First-principles data

- (010)-oriented Al2GeSiO7 surface (Cm), 3.9 Å slab: PBEsol E_vac − E_VBM 5.73 eV
- iron (Fe) (Fd-3m), (001)-oriented surface, 7.7 Å slab: PBE DOS within ~0.2 eV of E_F 1.052 states/eV per atom, spin polarization P close to the Fermi level -32.87 %, highest spin magnetic moment among all atomic sites 2.942 μ_B
- (100)-oriented Al2In2S5O surface (C2), 18.1 Å slab: PBE E_vac − E_VBM 5.78 eV
- tetraindium tritelluride (In4Te3) (R-3m), neutral In monovacancy (next to 6 Te), In-rich environment, 28 atoms per supercell: PBEsol (remark: doubtful) formation enthalpy 0.33 eV
- (10-11)-oriented T2-Al2MgC2 surface, 5.2 Å slab: r2SCAN E_vac − E_VBM 3.66 eV
- SnGeSi6O16 (C2/m): r2SCAN hole effective mass (harmonic mean over directions) 1.305 m_e
- Al4Ga3P7 (R3m): r2SCAN lattice parameter along the a axis 3.867 Å, lattice constant c 66.29 Å
- wurtzite cadmium sulfide: HSE06 computed band gap 2.16 eV; vs expt.: band gap = 2.5 eV (298 K)
- (11-20)-oriented CdMgTe2 surface (P3m1), 4.6 Å slab: LDA E_vac − E_VBM 6.02 eV
- ZrBe5 (P6/mmm), neutral B interstitial, 54 atoms/cell: PBE DOS within ~0.4 eV of E_F 0.265 states/eV per atom
- nickel trialuminide (NiAl3) (C2/m), (010)-oriented surface, 5.6 Å slab: PBEsol mean nearest-neighbour distance 2.520 Å, z_max − z_min of the slab's atomic positions 4.399 Å, minimum distance between any two atoms 2.417 Å
- lautite (CuAsS): PBE E_form -0.18 eV atom⁻¹; vs expt.: formation enthalpy = -64.3 kJ/mol, or -0.222 eV per atom (at 298 K, by electromotive force measurements)